- La2YScO6 (Amm2), at 5 GPa: PET-MAD-S 1.6 (machine-learned potential) volume 14.5 Å³/atom
- monoclinic GeSi2O6 (C2, #5): MACE-MPA-0 (machine-learned potential) volume 13.6 Å³/atom
- tetragonal In8IrLa2 (P4/mmm, #123), biaxially strained by +2.4% in the (001) plane: optB88-vdW volume 26.7 Å³/atom; vs lab value: unstrained In8IrLa2 (P4/mmm): volume = 24.79 Å³/atom (293 K, diffraction)
- TiO2-II, biaxially strained by -1% in the (100) plane: DFT (LDA) volume 9.8 Å³/atom; vs lab value: unstrained TiO2 (P42/mnm): volume = 10.39 Å³/atom (diffraction)